Within PBEsol, SnGe7 (P3m1) is found to have a bulk modulus K of 62 GPa.

Mg4S3Te (Cm) was studied in revPBE (remark: doubtful), where its hole effective mass (harmonic mean over directions) equals 0.652 m_e.

Within LDA, MgZn3O4 (C2/m) is found to have a softest optical mode frequency at q = 0 (negative if unstable) of 135.7 cm-1.

Within r²SCAN0, Mg2AsI (P3m1) (-2.25% biaxial strain in the (10-10) plane) is found to have a computed minimum vertical band gap of 3.629 eV.

W3MoO12 (I4mm) (at 6 GPa) was studied in r²SCAN, where its computed electronic band gap equals 0.72 eV.

HfW2VO8 (P2/m) was studied in MACE-MPA-0 (machine-learned potential) (remark: without LO-TO splitting), where its top zone-centre optical mode equals 678 cm-1.

Within WC, In2CO (R3m) is found to have a DOS within ~0.2 eV of E_F of 0.211 states/eV per atom.

CsCl-type AlRu was studied in vdW-DF-cx, where its average volume per atom equals 13.3 Å^3/atom. When it is measured, the volume is 13.39 Å³/atom (diffraction).

Within rSCAN, Co3Pt2Ni3 (P-4m2) (-1.6% biaxial strain in the (001) plane) (remark: doubtful) is found to have an E_strained − E_unstrained of 5.744 meV atom⁻¹ and an average in-plane stress (tensile positive) of -4.757 GPa.

Within PBEsol, In2GaP3 (I-4m2) is found to have a Θ_D (elastic) of 328.4 K.

Cs4BiTaF12 (P-3m1) was studied in PBE, where its heat of formation equals -2.93 eV per atom.

α-quartz GeO2 (P3121) was studied in rigid-ion Morse (force field), where its softest optical mode frequency at q = 0 (negative if unstable) equals 103.3 cm-1.